BeGeN₂ [P4̄m2, tetragonal], temperature: 300 by r²SCAN => c-axis lattice thermal conductivity at 300 K from the Boltzmann transport equation with r2SCAN 67.34 W m⁻¹ K⁻¹
ThGeO₄ [I4₁/amd, tetragonal], temperature: 300 by r²SCAN => c-axis lattice thermal conductivity at 300 K from the Boltzmann transport equation with r2SCAN 12.18 W m⁻¹ K⁻¹
Be₅NiTe₆ [P4₂/mmc, tetragonal], temperature: 300 by r²SCAN => c-axis lattice thermal conductivity at 300 K from the Boltzmann transport equation with r2SCAN 8.09 W m⁻¹ K⁻¹
TlGe2BO6 [I41/a], temperature: 300 by r²SCAN => c-axis lattice thermal conductivity at 300 K from the Boltzmann transport equation with r2SCAN 1.10 W m⁻¹ K⁻¹
AgGaTeS [Pna2₁, orthorhombic], temperature: 300 by r²SCAN => c-axis lattice thermal conductivity at 300 K from the Boltzmann transport equation with r2SCAN 1.22 W m⁻¹ K⁻¹
MgIn2GeN4 [I-4], temperature: 300, grain: 20 by r²SCAN+rVV10 => c-axis lattice thermal conductivity at 300 K from the Boltzmann transport equation with r2SCAN 43.48 W m⁻¹ K⁻¹
Lu₂O₃ [Ia3̄, cubic], temperature: 300 by r²SCAN => c-axis lattice thermal conductivity at 300 K from the Boltzmann transport equation with r2SCAN 13.80 W m⁻¹ K⁻¹; vs expt.: thermal conductivity = 12.5 W/(m K) (295 K)
normal spinel MgAl₂O₄, temperature: 300 by r²SCAN => c-axis lattice thermal conductivity at 300 K from the Boltzmann transport equation with r2SCAN 35.79 W m⁻¹ K⁻¹; vs expt.: thermal conductivity = 15.1 W/(m K) (spinel, ceramic)